Calculated properties

Q: What does DFT (LDA) give for La-site Hf in LaN3O6 (R3m, rhombohedral) (1 out of 5) (remark: doubtful: it includes the strain energy of another functional's geometry)?
A: The substitution energy is 2.04 eV.

Task: estimate the DFT-PBEsol result for a neutral vacant Zn site (next to 3 S and 1 Te) in ordered ZnS0.5Te0.5 (R3m, rhombohedral) (28-atom supercell, elemental reference states).
Answer: formation enthalpy 1.92 eV

Task: estimate the DFT-PBEsol result for Mg3Si2GeN6 (P31m, trigonal).
Answer: bulk modulus 152 GPa

Task: estimate the HSE06@PBE result for a sheet of Janus SnSSe (P3m1) (1 layer).
Answer: theoretical Eg (direct) 2.169 eV

Task: estimate the optB88-vdW result for the (11-20) ordered Sn0.5Ge0.5Se0.5Te0.5 surface (R3m, rhombohedral) (film thickness 6.3 Å).
Answer: ionization potential (IP) 4.97 eV

Task: estimate the DFT-PBE result for CdZn2O3 (C2, monoclinic).
Answer: lattice parameter a 10.72 angstrom, length of lattice vector b 4.781 angstrom, c 6.779 angstrom, density 5.872 g/cm³, mean nearest-neighbour (NN) spacing 2.037 angstrom and conventional-cell β 108.5 °

Q: What does DFT-PBEsol give for Pb-site Cu in BaPbTi2O6 (I4mm, tetragonal) (1 out of 4)?
A: The net spin magnetic moment per cell is 0.997 Bohr magnetons and the highest spin magnetic moment among all atomic sites is 0.524 Bohr magnetons.

Q: What does DFT-r2SCAN give for the (010) surface of In2O3 (Pbcn) (5.5 Å film)?
A: The specific surface energy is 1.50 J/m^2.

Task: estimate the PET-OMat-S (machine-learned potential) result for the (110) NiPdSi surface (F-43m, cubic) (film thickness 3.9 Å).
Answer: specific surface energy 1.36 J/m^2

Q: What does Tersoff (force field) give for Si3C5 (P-43m, cubic)?
A: The enthalpy of mixing ΔH_mix with respect to pure Fd-3m carbon and Fd-3m silicon is 89.14 meV atom⁻¹.

Q: What does EAM (force field) give for AgAl (R-3m, rhombohedral) (remark: doubtful: it relaxed to a cell whose proportions differ from the given one's by over 8%)?
A: The V/N is 16.6 Å^3/atom.

Task: estimate the DFT-PBEsol result for the (100) ordered MoAs0.5P0.5 surface (Pmn2_1, orthorhombic) (film thickness 8.2 Å).
Answer: specific surface energy 2.08 J/m^2

Task: estimate the DFT-r2SCAN result for the (11-20) MgSiO3 surface (R3c, rhombohedral) (film thickness 9.7 Å).
Answer: mean nearest-neighbour (NN) spacing 1.731 angstrom, slab thickness between the outermost nuclei 9.172 angstrom and minimum nearest-neighbour distance 1.595 angstrom

Q: What does MACE-MPA-0 (machine-learned potential) give for Mg3Cd3Se4S2 (Cm)?
A: The V/N is 27.4 Å^3/atom.

Task: estimate the DFT-PBE result for ZrTiNbN3 (Imm2, orthorhombic).
Answer: enthalpy of formation -1.48 eV per atom

Q: What does DFT-PBEsol give for an isolated sheet of MoTe2?
A: The conduction band minimum below the vacuum level is 3.73 eV.

Task: estimate the DFT (LDA) result for the (0001) omega-Ti surface (film thickness 6.5 Å).
Answer: theoretical energy band gap 0.00 eV
As measured, bulk Ti (P63/mmc) has a band gap of 0 eV (a metal, no gap).

Q: What does TPSS give for the (11-20) Mg2PCl surface (P3m1, trigonal) (film thickness 11.9 Å)?
A: The ionization potential (IP) is 5.01 eV.

Task: estimate the PBEsol+D3(BJ) result for a neutral vacant Te site (site 5 of 6) in a sheet of Bi3SbTe6 (simulation box of 20 atoms) (remark: doubtful).
Answer: ionization potential (IP) 4.82 eV

Task: estimate the PBE+D3(BJ) result for an isolated sheet of TiSnSSe3 (Pm, monoclinic) (1-layer-thick film).
Answer: work function 5.74 eV

Task: estimate the DFT-PBEsol result for the (10-10) surface of ZrSiC2 (P63mc) (14.2 Å film).
Answer: conduction band minimum below the vacuum level 3.00 eV

Task: estimate the DFT-PBEsol result for the (11-20) surface of MnSiSb2 (P3m1) (8.1 Å film).
Answer: work function 4.64 eV

Q: What does rSCAN give for the (11-20) B2AsSb surface (R3m, rhombohedral) (film thickness 7.1 Å)?
A: The ionization potential (IP) is 5.20 eV.

Task: estimate the LAK result for the (010) ordered Ga0.2Al0.8Sb surface (Imm2, orthorhombic) (film thickness 10.9 Å) (remark: doubtful: it includes the strain energy of another functional's geometry).
Answer: specific surface energy 0.67 J/m^2

Q: What does PET-OMat-S (machine-learned potential) give for the (001) surface of wulfenite (PbMoO4) (I4_1/a, tetragonal) (film thickness 6.0 Å)?
A: The specific surface energy is 0.16 J/m^2.

Q: What does HSE06@PBE give for the (010) orthorhombic ZnSb surface (Pbca, orthorhombic) (film thickness 11.7 Å)?
A: The theoretical energy band gap is 0.82 eV.
Experiment gives bulk ZnSb (Pbca) a band gap of 0.56 eV (298 K, from conductivity slope or optical absorption edge, not stated which).

Task: estimate the DFT (LDA) result for a neutral Fe vacancy in NaFeAs (P4/nmm) (24-atom cell).
Answer: mean density of states in a window of roughly ±0.4 eV centred on EF 0.576 states/eV per atom, spin polarisation near the Fermi level -2.56 %, net spin magnetic moment per cell 0.621 Bohr magnetons and highest spin magnetic moment among all atomic sites 0.155 Bohr magnetons

Task: estimate the HSE03 result for CuAgCl2 (P-4m2).
Answer: theoretical energy band gap 1.78 eV

Task: estimate the DFT-r2SCAN result for PaSb2 (P4/nmm, tetragonal).
Answer: mean density of states in a window of roughly ±0.2 eV centred on EF 0.979 states/eV per atom

Task: estimate the DFT-r2SCAN result for the (001) ordered Zr0.5Ti0.5O2 surface (P2/c, monoclinic) (film thickness 10.2 Å).
Answer: theoretical energy band gap 2.74 eV
In experiments on bulk Zr0.5Ti0.5O2 (alloy, Pbcn), the band gap is 3.65 eV (diffuse reflectance at room temperature).

Q: What does HSE06@PBE give for a thin (11-20)-oriented layer of ordered Cd0.5Zn0.5O (ca. 8 Å thick, in the ordered crystal's own setting)?
A: The conduction band minimum below the vacuum level is 4.94 eV.

Task: estimate the PET-OMat-S (machine-learned potential) result for the (11-20) ordered Ga0.8Al0.2P surface (R3m, rhombohedral) (film thickness 7.7 Å).
Answer: specific surface energy 0.77 J/m^2